Calculated properties

[DFT (r2SCAN)] In2CaP2 in P6_3/mmc: electronic part of the relative permittivity at the r²SCAN level = 10.02
[r2SCAN+U fit to orders, Monte Carlo] AgFeO2 in Pna21, transition: Néel: antiferromagnetic ordering temperature T_N by total-energy mapping = 671 K [lab value: AgFeO2 (phase not stated): Néel temperature 16 K (powder, onset of collinear spin density wave, mixed hexagonal and rhombohedral polytypes, Mössbauer)]
[r2SCAN+rVV10] SnCaN2 in R-3m: density ρ = 5.98 g/cm^3, energy relative to the most stable decomposition products = -132 meV per atom, cohesion energy = 4.52 eV atom⁻¹
[DFT (r2SCAN)] CoCuKSe2 in I-4m2: K0 = 36 GPa
[r2SCAN+U] B-site ordered inverse spinel nickel ferrite in P4_122: density ρ = 5.34 g/cm^3, energy relative to the most stable decomposition products = -32 meV per atom [lab value: NiFe2O4 (trevorite, Fd-3m): density 5.35 g/cm³]
[r2SCAN+rVV10] ScRbF4 in Cmcm: density ρ = 3.39 g/cm^3, cohesion energy = 5.34 eV atom⁻¹
[DFT (r2SCAN)] CoZnSe2 in P3m1: calculated minimum direct band gap = 1.33 eV
[DFT (r2SCAN)] V6Si2B in P-62m: density ρ = 5.60 g/cm^3, energy relative to the most stable decomposition products = 84 meV per atom, cohesion energy = 5.40 eV atom⁻¹, DOS at EF = 0.70 per eV per atom
[DD-r2SCANH with spin-orbit coupling] Bi2RbBrF6 in C2/m: energy by which the lowest direct gap exceeds the band gap with the DD-r2SCANH functional = 0.27 eV
[DFT (r2SCAN)] Al9Y2Ca4Li3 in R-3m: net magnetic moment μ = 0.00 μB/atom
[PBEsol, harmonic] bismuth oxyfluoride in Cccm: lowest zone-centre optic phonon wavenumber calculated with PBEsol (negative when imaginary) = -70 1/cm, highest zone-centre vibrational frequency in PBEsol neglecting LO–TO splitting = 753 1/cm, lowest phonon frequency at cell-doubling q-points (PBEsol, negative if imaginary) = -68 1/cm, PBEsol minimum phonon frequency ω_min (negative if imaginary, otherwise set to 0) = -70 1/cm, maximum phonon frequency (PBEsol) = 762 1/cm
[DFT (r2SCAN)] MgSO4 in I41/amd: net magnetic moment μ = 0.00 μB/atom
[r2SCAN+rVV10] copper hydroxyfluoride in P2_1: calculated band gap = 1.25 eV
[DFT (r2SCAN)] TiFeSiO5 in C2/c: largest atomic magnetic moment = 3.53 Bohr magnetons, magnetization = 0.00 T, energetic preference for ferromagnetism over the lowest-lying alternative ordering = -17 meV per magnetic atom
[DFT (r2SCAN)] Co2Fe3Zr in Imm2: cell volume per atom = 13.2 Å3/atom
[r2SCAN+D4] lithium bromide in R-3m: ΔEf = -1.70 eV atom⁻¹ [lab value: LiBr (cubic, Fm-3m): formation enthalpy -350 kJ/mol, or -1.81 eV/atom]
[DFT-PBE] Al2HfGe in I4/mmm: cell volume per atom = 17.3 Å3/atom
[DFT (r2SCAN)] Co8Ta3Si3 in Fm-3m: largest atomic magnetic moment = 1.20 Bohr magnetons, magnetization = 0.00 T, absolute spin polarisation at the Fermi level = 0.0 %, energetic preference for ferromagnetism over the lowest-lying alternative ordering = -48 meV per magnetic atom
[r2SCAN linear response] Fe4BaO7 in P6_3/m: energy width of the spin-wave dispersion from a linear-response (LR) calculation = 178 meV, Weiss temperature from linear-response exchange parameters = -1275 K, magnon velocity from linear response = 41.5 km/s
[DFT (r2SCAN)] Sr5Ba2I12 in P-3m1: net magnetic moment μ = 0.00 μB/atom
[DFT (r2SCAN)] AlTh2 in I4/mcm: net magnetic moment μ = 0.00 μB/atom
[hybrid DFT (HSE06)] AgRb2BSe4 in Cm: calculated band gap = 1.98 eV
[a switching path] ZnBeS2 in P3m1: intrinsic coercive field = 53.0 MV/cm
[r2SCAN+rVV10] V2NaF6 in C2/m: cell volume per atom = 12.5 Å3/atom
[r2SCANh] ReTiBa2O6 in P4/mmm: calculated band gap = 2.13 eV
[r2SCAN+rVV10] Cs2PdBr5 in P4/mmm: ΔEf = -1.28 eV atom⁻¹
[r2SCAN+rVV10] LuRbO2 in R-3m: modulus of rigidity (G) = 60 GPa, tensile modulus = 150 GPa
[r2SCAN+U] Na3Fe2PdO6 in C2/m: ΔEf = -1.56 eV atom⁻¹
[a learned potential, on a structure that the potential relaxed and DFT didn't] MnCO3 in C2/c: volume after relaxation with a machine-learning interatomic potential instead of DFT = 10.60 Å3/atom, energy of formation ΔEf from a machine-learned interatomic potential at the geometry optimized with that potential rather than DFT = -1.856 eV atom⁻¹, MLIP energy above competing phases (MLIP-relaxed structure, no DFT relaxation) = 37 meV per atom [lab value: MnCO3 (MgCO3 type, R-3c): formation enthalpy -895 kJ/mol (298 K); MnCO3 (R-3c): volume 10.28 Å³/atom (diffraction)]
[DFT (r2SCAN)] Mn2Co3Na5O10 in C2/m: net magnetic moment μ = 0.00 μB/atom
[G₀W₀@r2SCAN] vacancy-ordered double perovskite cesium hexachlorostannate: calculated direct–fundamental quasiparticle gap difference (G₀W₀, electron–hole interaction neglected) = 0.00 eV
[DFT-PBE] low-cristobalite aluminum phosphate in C222_1: cell volume per atom = 15.8 Å3/atom [lab value: AlPO4 (P3221): volume 12.88 Å³/atom (298 K, diffraction)]